First-principles data

- α-Sn: PW91+SOC electronic DOS in a window of about ±0.2 eV centered on the Fermi energy 0.069 states/eV per atom
- AlB2-type TiB2 (P6/mmm), -4.5% biaxial strain in the (0001) plane, other dimensions held: WC electronic DOS in a window of about ±0.2 eV centered on the Fermi energy 0.114 states/eV per atom, energy relative to the unstrained structure 86.53 meV per atom, mean in-plane stress (negative in compression) -40.14 GPa
- rock-salt LaS, biaxially strained by -1.6% in the (001) plane: DFT-r2SCAN resistivity ρ at 300 K 16.4 micro-ohm cm; vs lab value: unstrained LaS (Fm-3m): resistivity = 25 μΩ cm (295 K)
- half-Heusler ScPdSb: DFT-HSE06 calculated minimum direct band gap 1.540 eV
- A7 Sb, -0.5% uniaxial strain parallel to [1-100]: DFT-PBEsol volume 29.8 Å³ per atom; vs lab value: unstrained Sb (R-3m): volume = 30.21 Å³/atom (299 K, diffraction)
- Ag<sub>3</sub>Ir (No. 221): WC electronic DOS in a window of about ±0.4 eV centered on the Fermi energy 0.744 states/eV per atom
- TiNb<sub>2</sub>N<sub>3</sub> (No. 187): DFT-PBEsol calculated density 7.420 g/cm³, average nearest-neighbor distance 2.179 Å, unit cell dimension a 2.917 Å, c-axis length 8.374 Å, mean bond length between the Ti site and its 6 nearest neighbours 2.164 Å
- AgCuAl (No. 156): DFT-PBEsol volume 14.5 Å³ per atom
- HAlO2 (Pmn21): r²SCAN+rVV10 effective mass of electrons 0.40 m_0
- Ti<sub>2</sub>TaC<sub>2</sub>N (No. 164): DFT-PBEsol electronic DOS in a window of about ±0.2 eV centered on the Fermi energy 0.343 states/eV per atom, shear modulus (VRH average) 213.4 GPa, VRH Young's modulus 517.3 GPa, single-crystal elastic constant C11 580.0 GPa, single-crystal elastic constant C12 152.3 GPa, single-crystal elastic constant C13 170.6 GPa
- ScAlN2 (P-4m2), +1% biaxial strain in the (001) plane: DFT-PBEsol calculated minimum direct band gap 2.820 eV
- Ge<sub>3</sub>Si (No. 115), biaxially strained by -1.5% in the (001) plane: DFT-PBEsol transverse acoustic velocity v<sub>T</sub> in polycrystalline form 3.384 km/s, θ<sub>D</sub> from elastic constants 400.8 K